At the HSE06 hybrid DFT level, pyrite-type N2Si shows a theoretical least direct gap of 7.33 eV and a theoretical band gap with spin-orbit coupling of 6.73 eV.

At the r²SCAN+U+rVV10 level, monoclinic Br4Cs2F2V in C2/m shows a theoretical least direct gap of 1.38 eV.

According to r2SCAN meta-GGA, La2CuO4 in Cmce has a theoretical least direct gap of 0.99 eV.

At the r2SCAN meta-GGA level, monoclinic InLi4O6Tc in C2 shows a theoretical least direct gap of 0.19 eV.

According to HSE06 hybrid DFT, trigonal Cl9K3Mn2Sn in P-3m1 has a theoretical least direct gap of 4.00 eV and a theoretical band gap with spin-orbit coupling of 3.76 eV.

At the HSE06 hybrid DFT level, tetragonal Cs4O5Re in I4 shows a theoretical least direct gap of 2.01 eV.

According to HSE06 hybrid DFT, monoclinic Cl8InKMn2 in C2/m has a theoretical least direct gap of 3.80 eV.

According to HSE06 hybrid DFT, trigonal Cl8CuMn2Tl3 in P-3m1 has a theoretical least direct gap of 3.58 eV and a theoretical band gap with spin-orbit coupling of 3.15 eV.

At the HSE06 hybrid DFT level, hexagonal indium(II) telluride in P63/mmc shows a theoretical least direct gap of 1.09 eV, a theoretical band gap with spin-orbit coupling of 0.89 eV and a theoretical least direct gap with spin-orbit coupling of 0.97 eV. When InTe (P63/mmc) is measured, the band gap is 2.1 eV (film, 1 layer, scanning tunnelling spectroscopy) and the band gap is 1.8 eV (film, 2 layers, scanning tunnelling spectroscopy).

According to HSE06 hybrid DFT, Ge2OF2 in C2/m has a theoretical least direct gap of 4.39 eV and a theoretical band gap with spin-orbit coupling of 4.18 eV.

At the HSE06 hybrid DFT level, cubic F6MgTl2V in Fm-3m shows a theoretical least direct gap of 2.77 eV and a theoretical band gap with spin-orbit coupling of 2.55 eV.

According to HSE06 hybrid DFT, triclinic C15H9NO4S in P-1 has a theoretical least direct gap of 3.29 eV and a theoretical band gap with spin-orbit coupling of 3.16 eV.

At the HSE06 hybrid DFT level, cubic IrSnV in F-43m shows a theoretical least direct gap of 1.68 eV, a theoretical band gap with spin-orbit coupling of 1.17 eV and a theoretical least direct gap with spin-orbit coupling of 1.43 eV.

According to HSE06 hybrid DFT, tetragonal ClCsEuI2 in P4/mbm has a theoretical least direct gap of 3.19 eV and a theoretical band gap with spin-orbit coupling of 3.01 eV.

According to HSE06 hybrid DFT, orthorhombic Ba2CuPaS5 in Cmc21 has a theoretical least direct gap of 1.42 eV, a theoretical band gap with spin-orbit coupling of 1.39 eV and a theoretical least direct gap with spin-orbit coupling of 1.39 eV.

At the HSE06 hybrid DFT level, tetragonal KNaCmTaO5 in P4/nmm shows a theoretical least direct gap of 4.31 eV and a theoretical band gap with spin-orbit coupling of 4.03 eV.

According to r²SCAN+U+rVV10, MoSe2Cl12 in Fdd2 has a theoretical least direct gap of 1.21 eV.

At the HSE06 hybrid DFT level, melilite-type Be2GeLa2O7 shows a theoretical least direct gap of 5.95 eV and a theoretical band gap with spin-orbit coupling of 5.94 eV.

According to r2SCAN meta-GGA, tetragonal CdF4Tl2 in I4/mmm has a theoretical least direct gap of 4.04 eV and a theoretical band gap with spin-orbit coupling of 3.80 eV.

According to HSE06 hybrid DFT, monoclinic yttrium thiophosphate in C2/m has a theoretical least direct gap of 2.68 eV and a theoretical band gap with spin-orbit coupling of 2.61 eV.

At the HSE06 hybrid DFT level, In2Te3 in C2/m shows a theoretical least direct gap of 0.27 eV, a theoretical band gap with spin-orbit coupling of 0.09 eV and a theoretical least direct gap with spin-orbit coupling of 0.18 eV. When In2Te3 (F-43m) is measured, the smallest direct gap is 1.14 eV (298 K). When In2Te3 (α, F-43m) is measured, the band gap is 1.1 eV (298 K).

According to r2SCAN meta-GGA, Re4Si7 in Cm has a theoretical least direct gap of 0.36 eV and a theoretical band gap with spin-orbit coupling of 0.08 eV. In experiments on ReSi1.75 (alloy, triclinic, P1), the smallest direct gap is 0.36 eV (298 K, optical measurements) and the band gap is 0.12 eV (298 K, indirect, optical measurements).

At the HSE06 hybrid DFT level, monoclinic BaK2NpTe4 in P2/m shows a theoretical least direct gap of 1.31 eV.

According to HSE06 hybrid DFT, triclinic C16H13Cl in P-1 has a theoretical least direct gap of 4.09 eV and a theoretical band gap with spin-orbit coupling of 4.01 eV.